{"formula": "NiWO₄ (nickel tungstate)", "sg": "P2/c", "case": "+1.5% (100) biaxial strain", "xc": "DFT (PBEsol)", "remark": "not the ground state", "total magnetic moment per atom [μ_B/atom]": 0.33}
{"formula": "ScPdCu₄", "sg": "F4̄3m", "xc": "HSEsol", "cell volume per atom [Å3/atom]": 13.3}
{"formula": "TiAu2", "sg": "I4/mmm", "case": "+2.4% uniaxial strain along [100], other dimensions held", "xc": "DFT (r2SCAN)", "average nearest-neighbour interatomic distance [Å]": 2.830, "min. Au–1NN distance [Å]": 2.828, "longest Au–neighbour distance in the first coordination sphere [Å]": 2.879}
{"formula": "Ta₃Nb₃As₃Sb₂P", "sg": "C2", "case": "4 GPa", "xc": "DFT (PBEsol)", "remark": "without LO-TO splitting", "highest Γ-point phonon frequency [cm⁻¹]": 375}
{"formula": "NiSi (nickel monosilicide)", "sg": "C2/m", "case": "lattice parameters set to PtSi values", "xc": "DFT (PBEsol)", "average nearest-neighbour interatomic distance [Å]": 2.370, "avg. NN distance at the Ni site (4 neighbors) [Å]": 2.380}
{"formula": "Mo₂IrRh", "sg": "P4/mmm", "case": "+1.6% (001) biaxial strain", "xc": "hybrid DFT (HSE06)", "remark": "without LO-TO splitting", "highest Γ-point phonon frequency [cm⁻¹]": 198}
{"formula": "HgCd4Se4Te", "sg": "Imm2", "xc": "vdW-DF3-opt2", "cell volume per atom [Å3/atom]": 30.4}
{"formula": "Li₂Cd₂PSb", "sg": "R3m", "xc": "AM05", "lowest optical-branch frequency at the BZ center (negative for an imaginary mode) [cm⁻¹]": 50.50}
{"formula": "CaLi₂", "sg": "Fd3̄m", "case": "lattice parameters set to CaAl₂ values", "xc": "DFT (LDA)", "mean density of states in a window of roughly ±0.2 eV centred on EF [states/eV per atom]": 0.884}
{"formula": "epsilon-iron", "measured": "Fe (Im-3m): volume = 11.64 Å³/atom (10 K, diffraction)", "xc": "vdW-DF-cx", "cell volume per atom [Å3/atom]": 9.9}
{"formula": "AlB2-type vanadium diboride", "sg": "P6/mmm", "measured": "volume = 7.93 Å³/atom (295 K, diffraction)", "xc": "SG4", "cell volume per atom [Å3/atom]": 7.7}
{"formula": "Sr2CN2BrI", "sg": "Cm", "case": "on the lattice of Ba2CN2BrI", "xc": "DFT (r2SCAN)", "average nearest-neighbour interatomic distance [Å]": 2.254, "avg. NN distance at the Sr site (3 neighbors) [Å]": 2.728}
{"formula": "NbO (niobium monoxide)", "sg": "Pm3̄m", "case": "uniaxial strain ε = -1% along [111]", "xc": "DFT (LDA)", "mean density of states in a window of roughly ±0.2 eV centred on EF [states/eV per atom]": 0.390, "strain energy per atom [meV atom⁻¹]": 1.083, "longitudinal stress in uniaxial tension (+) or compression (−) [GPa]": -3.032}
{"formula": "Sr₃GaO", "sg": "Pm3̄m", "xc": "vdW-DF3-opt2", "cell volume per atom [Å3/atom]": 26.3}
{"formula": "CsRb2AgF4", "sg": "Imm2", "xc": "SG4", "remark": "doubtful: it includes the strain energy of another functional's geometry", "ΔHf [eV per atom]": -2.11}
{"formula": "Ba₂IrCu", "sg": "R3m", "xc": "DFT (r2SCAN)", "remark": "without LO-TO splitting", "highest Γ-point phonon frequency [cm⁻¹]": 184}